First-principles data

According to r2SCAN, FrCsPtH2 (P4/nmm) has a calculated E<sub>gap</sub> of 1.7 eV.

According to HSE06@PBE, a sheet of Bi1 I1 O1 (strained +2.25% along both in-plane axes) has a calculated E<sub>gap</sub> of 2.1 eV.

At the r2SCAN level, Al2 In1 N7 Sc4 (R-3m) shows a unit-cell edge length a of 3.124 angstrom, a c of 53.34 angstrom, a crystallographic density D<sub>x</sub> of 4.936 g/cm^3, an avg. NN distance r<sub>NN</sub> of 2.191 angstrom, a minimum first-shell coordination distance d<sub>min</sub> of Al of 2.121 angstrom and a distance from aluminum to the furthest atom in its first coordination sphere of 2.141 angstrom.

At the r2SCAN level, Co1 Ta3 (Cmmm) (under 8 GPa pressure) shows an atomic volume of 16 Å³ per atom.

At the PBEsol level, Au4 Ca5 Mg1 (P4/mmm) (+1.2% uniaxial strain parallel to [001]) shows a D(E) averaged from about 0.2 eV below to about 0.2 eV above E<sub>F</sub> of 0.674 states/eV per atom, an E<sub>strained</sub> − E<sub>unstrained</sub> of 0.395 meV/atom and a longitudinal stress in uniaxial tension (+) or compression (−) of 0.399 GPa.

According to revTPSS, Sr3PtIn3Sn2 (P-62m) (+0.5% uniaxial strain along [0001]) has a D(E) averaged from about 0.2 eV below to about 0.2 eV above E<sub>F</sub> of 0.380 states/eV per atom.

According to PBEsol, Rh3 Ti5 (P4/mmm) has an enthalpy of formation of -0.7 eV per atom.

According to PET-OMat-S (machine-learned potential), TiV2Cu (P4mm) has a lowest Γ-point phonon frequency excluding acoustic modes (imaginary reported as negative) of 145.5 cm^-1.

Experiment gives unstrained Ni3In (P63/mmc) a band gap of 0 eV (a metal, no gap). At the HSE06 level, Ni3In (P63/mmc) (+4.5% biaxial strain in the (0001) plane) shows a calculated E<sub>gap</sub> of 0.0 eV.

According to rVV10, Cu1 F6 Rh1 (C2/m) (C2/m ordering, 33% unlike pairs) has an enthalpy of formation of -1.6 eV per atom.

According to PBEsol, ordered Hf<sub>0.5</sub>Zr<sub>0.5</sub>Zn<sub>6</sub>In (I4/mmm) has an elastic constant C<sub>33</sub> of 102.2 GPa, an elastic constant C<sub>44</sub> of 21.58 GPa, a polycrystalline Poisson's ratio ν (Hill average) of 0.343, a v<sub>L</sub> (polycrystal) of 3.939 km/s, an aggregate shear-wave velocity V<sub>S</sub> of 1.927 km/s and a θ<sub>D</sub> from elastic constants of 254.0 K.

According to HSE06, MgSn2I6 (C2/m) (on the lattice of MgGe2I6) has a calculated E<sub>gap</sub> of 2.4 eV.

At the HSE06 level, Fe1 Ir4 Mg3 (P4/mmm) shows a net magnetization of 0.5 μB per atom.

According to GLLB-SC, Cd1 Mg1 Se6 Zn4 (P3m1) (under uniaxial strain of -2.25% in the [1-100] direction, other dimensions fixed) has a harmonic mean of the directional hole effective masses of 0.458 m₀.

At the PBEsol level, Co1 Fe2 Mn1 (I4/mmm) (remark: doubtful) shows a lowest Γ-point phonon frequency excluding acoustic modes (imaginary reported as negative) of 218.5 cm^-1.

At the r2SCAN level, B2 Ga1 In4 P7 (Imm2) shows an enthalpy of formation of -0.2 eV per atom.

According to r2SCAN, H1 I1 Mn1 O1 (Cmc2<sub>1</sub>) has a crystallographic density D<sub>x</sub> of 4.868 g/cm^3, an avg. NN distance r<sub>NN</sub> of 1.775 angstrom, a unit-cell edge length a of 3.767 angstrom, a b-axis lattice constant of 6.524 angstrom, a c of 11.04 angstrom and an average nearest-neighbor distance at the 6-coordinate I site of 2.928 angstrom.

According to PBEsol, Ag1 Br5 Mg2 (Cmcm) has a lowest Γ-point phonon frequency excluding acoustic modes (imaginary reported as negative) of -41.94 cm^-1, a mean electronic dielectric constant ε<sub>∞</sub> of 3.934 and a mean long-wavelength refractive index of 1.984.

According to PBEsol, Al2 Ir1 Mn2 Pt1 Ru2 (P-4m2) has a bulk modulus B of 236 GPa.

According to LDA, Fe3 Pd1 Pt2 (P4/mmm) (uud spin arrangement) has a D(E) averaged from about 0.4 eV below to about 0.4 eV above E<sub>F</sub> of 1.322 states/eV per atom, a spin polarization around the Fermi energy of -8.71 %, a largest atomic spin magnetic moment of 2.728 μ_B and an energy difference E − E(ferromagnetic start) of 147.7 meV per Fe atom.

According to PBEsol+U, CuAgSb2O4 (Pmn21) has a harmonic mean of the directional hole effective masses of 3.033 m₀.

According to HSE03, Mn1 Ni2 Pt1 (P4/mmm) (in the unit cell of MnPtPd<sub>2</sub>) has a calculated E<sub>gap</sub> of 0.0 eV.

At the PBEsol level, Ir5 V1 (Cmmm) shows an atomic volume of 14 Å³ per atom.

At the r2SCAN+rVV10 level, Ge3 S2 Te4 (P3m1) (under 3 GPa pressure) shows a relative volume variation of -7.863 %.